Calculated properties

Q: What does GFN1-xTB (tight binding) give for rhombohedral In2GaAlP4 in R3m, No. 160 (at 3 GPa)?
A: The V/N is 23.0 Å^3/atom.

Task: estimate the PBE+U result for monoclinic Ti3VO8 in Cm, No. 8.
Answer: maximum site-projected spin moment 1.036 Bohr magnetons

Q: What does PET-MAD-S 1.6 (machine-learned potential) give for Pb3Si5 in C222?
A: The enthalpy of formation is 0.42 eV/atom.

Q: What does B3LYP give for cubic RuTe2 (+3% biaxial strain in the (001) plane, other dimensions held) (remark: doubtful: the step to a band edge, which was taken from another method's bands, may not hold here)?
A: The computed band gap is 1.40 eV.
In the lab, unstrained RuTe2 (Pa-3) shows a band gap of 0.39 eV (single crystal, optical absorption).

Task: estimate the DFT (PBE) result for orthorhombic VWO5 in Pmm2, No. 25.
Answer: V/N 12.9 Å^3/atom

Q: What does HSE06@PBE give for monoclinic CdZnNb2O7 in C2, No. 5?
A: The computed E_g^dir is 5.041 eV.

Q: What does DFT (r2SCAN) give for In5AlP5As in P3m1 (+0.8% uniaxial strain along [1-100])?
A: The V/N is 25.4 Å^3/atom.

Q: What does SevenNet-l3i5 (machine-learned potential) give for HfTiW4 in F-43m?
A: The enthalpy of formation is -0.11 eV/atom.

Q: What does GW (G0W0 from PBEsol) give for AlNbO4 in Cmmm (+1% biaxial strain in the (001) plane)?
A: The computed E_g^dir is 2.943 eV.

Q: What does DFT (LDA) give for half-Heusler TaFeSb in F-43m, No. 216 (remark: without LO-TO splitting)?
A: The ω_max(Γ) is 287 cm-1.

Q: What does DFT (r2SCAN) give for hexagonal MnTe in P63/mmc, No. 194 (+2% biaxial strain in the (0001) plane)?
A: The computed band gap is 0.33 eV.
Experimentally, MnTe (P63/mmc) has a band gap of 1.3 eV (roughly, an indirect gap, at liquid-helium temperature, on a bulk sample).

Q: What does PET-OMat-S (machine-learned potential) give for rhombohedral WTeO6 in R-3, No. 148?
A: The V/N is 12.9 Å^3/atom.